First-principles data

Compound & Symmetry & Case & Theory & Result & experiment \\
\hline
cubic Hf$_3$N$_4$ & I-43d, #220 & - & DFT-r2SCAN & cell length a 6.684 Å & a = 6.702 Å (powder) \\
In$_3$Al$_2$GaAs$_3$Sb$_3$ & Cm, #8 & - & DFT-r2SCAN & cell length a 7.484 Å; lattice parameter b 12.96 Å; lattice constant c 7.563 Å; conventional unit cell angle β 109.3 degrees & - \\
HfSiC$_2$ & R3m, #160 & - & DFT-r2SCAN & cell length a 3.299 Å; lattice constant c 16.68 Å & - \\
Cd$_2$HgF$_6$ & Immm, #71 & - & DFT-PBEsol & cell length a 3.848 Å; lattice parameter b 5.451 Å; lattice constant c 11.54 Å; density 7.397 g/cm^3; ⟨d$_{NN}$⟩ 2.341 Å; minimum nearest-neighbour distance 2.334 Å & - \\
Y2C2IBr & - & P substituting for Br in a sheet, 1 in 4 & DFT-PBE & cell length a 3.892 Å; lattice parameter b 7.227 Å; vertical height h between the lowest and highest atoms 6.791 Å; average of the 3 shortest interatomic distances from the doping site 2.657 Å; relative variation of the area per atom 1.743 % & - \\
antifluorite Rb$_2$Se & - & - & DFT-PBEsol & cell length a 7.948 Å; density 3.306 g/cm^3; ⟨d$_{NN}$⟩ 3.442 Å; minimum nearest-neighbour distance 3.442 Å & a = 8.01 Å (cubic), density 3.22 g/cm³ \\
In$_2$GaP$_2$Sb & P3m1, #156 & substitutional Mg impurity at the In site (Mg$_{In}$) (next to 3 P and 1 Sb), 25% Mg doping & DFT-PBEsol & cell length a 4.120 Å; lattice constant c 10.62 Å; average of the 4 shortest interatomic distances from the doping site 2.588 Å; relative variation of the volume per atom -1.549 % & - \\
Ba$_2$SnO$_4$ & Pbam, #55 & substitutional Ga impurity at the Sn site (Ga$_{Sn}$), sublattice concentration 1/4 & DFT-r2SCAN & cell length a 6.520 Å; lattice parameter b 10.09 Å; lattice constant c 3.827 Å; average of the 6 shortest interatomic distances from the doping site 2.344 Å; relative variation of the volume per atom 6.513 % & - \\
InGaS$_3$ & R32, #155 & substitutional Sn impurity at the In site (Sn$_{In}$), sublattice concentration 1/6 & DFT-PBEsol & cell length a 6.376 Å; lattice constant c 17.17 Å; average of the 6 shortest interatomic distances from the doping site 2.629 Å; relative variation of the volume per atom 0.891 % & - \\
Sn$_2$GeSeTe$_2$ & P3m1, #156 & - & DFT-r2SCAN & cell length a 4.298 Å; lattice constant c 11.15 Å; density 6.000 g/cm^3; ⟨d$_{NN}$⟩ 2.905 Å; minimum nearest-neighbour distance 2.850 Å & - \\
CdI2-type SnSe$_2$ & - & - & PBE+D3(BJ) & cell length a 3.841 Å; lattice constant c 6.005 Å; density 5.988 g/cm^3; ⟨d$_{NN}$⟩ 2.732 Å; mean interatomic distance between selenium and its 3 nearest neighbouring atoms 2.732 Å & a = 3.807, c = 6.128 Å (diffraction), density 6.01 g/cm³ (trigonal) \\
SiC & P3m1, #156 & substitutional N impurity at the C site (N$_{C}$) (site 3 of 5), sublattice concentration 1/20 & DFT-PBEsol & cell length a 3.076 Å; lattice constant c 12.56 Å; average of the 4 shortest interatomic distances from the doping site 1.917 Å; relative variation of the volume per atom -0.577 % & - \\
RbLaS2 & R-3m & P substituting for S, 1 in 14 & DFT-r2SCAN & cell length a 4.338 Å; lattice constant c 22.91 Å; average of the 3 shortest interatomic distances from the doping site 2.994 Å; relative variation of the volume per atom 0.691 % & - \\
MgZn$_2$O$_3$ & Cm, #8 & substitutional Y impurity at the Mg site (Y$_{Mg}$) (site 1 of 2), sublattice concentration 1/6 & DFT-PBEsol & cell length a 11.79 Å; lattice parameter b 3.310 Å; lattice constant c 7.684 Å; average of the 4 shortest interatomic distances from the doping site 2.137 Å; relative variation of the volume per atom 2.982 % & - \\
GeC & P-6m2, #187 & - & DFT-PBEsol & cell length a 3.200 Å; lattice constant c 5.509 Å; density 5.754 g/cm^3; ⟨d$_{NN}$⟩ 1.788 Å; mean interatomic distance between germanium and its 3 nearest neighbouring atoms 1.989 Å & - \\
TaWMo$_2$N$_4$ & P2/m, #10 & - & DFT-r2SCAN & cell length a 4.946 Å; lattice parameter b 2.880 Å; lattice constant c 5.749 Å & - \\
HgZnSSe & Pmm2 & I substituting for Se, 1 in 8 & DFT-PBEsol & cell length a 4.022 Å; lattice parameter b 4.117 Å; lattice constant c 5.884 Å; average of the 4 shortest interatomic distances from the doping site 2.896 Å; relative variation of the volume per atom 2.863 % & - \\
SnSi$_3$ & R-3m, #166 & - & DFT-r2SCAN & cell length a 4.046 Å; lattice constant c 39.82 Å & - \\
Hf$_3$WAl$_2$C$_2$ & P3m1, #156 & substitutional Si impurity at the C site (Si$_{C}$) (next to 3 Hf and 3 W), sublattice concentration 1/8 & DFT-PBEsol & cell length a 3.224 Å; lattice constant c 14.07 Å; average of the 6 shortest interatomic distances from the doping site 2.408 Å; relative variation of the volume per atom 3.449 % & - \\
GeSi$_2$ & P3m1, #156 & substitutional P impurity at the Si site (P$_{Si}$) (site 1 of 8), sublattice concentration 1/32 & DFT-PBEsol & cell length a 3.895 Å; lattice constant c 19.01 Å; average of the 4 shortest interatomic distances from the doping site 2.390 Å; relative variation of the volume per atom -0.300 % & - \\
MoRu & P-6m2, #187 & - & DFT-PBE & cell length a 2.771 Å; lattice constant c 4.446 Å & - \\
ScVSe2Te2 & P-6m2 & Sb substituting for Se, 1 in 8 & PBE+D3(BJ) & cell length a 3.492 Å; lattice constant c 13.41 Å; average of the 3 shortest interatomic distances from the doping site 2.733 Å; relative variation of the volume per atom 2.030 % & - \\
NiGaS$_2$Br$_2$ & Pmm2, #25 & - & rVV10 & cell length a 3.512 Å; lattice parameter b 5.000 Å; lattice constant c 7.533 Å & - \\
Al$_4$SeS$_3$ & P3m1, #156 & substitutional Cl impurity at the Se site (Cl$_{Se}$), sublattice concentration 1/4 & PBE+D3(BJ) & cell length a 3.564 Å; lattice constant c 15.92 Å; average of the 3 shortest interatomic distances from the doping site 2.495 Å; relative variation of the volume per atom -1.164 % & - \\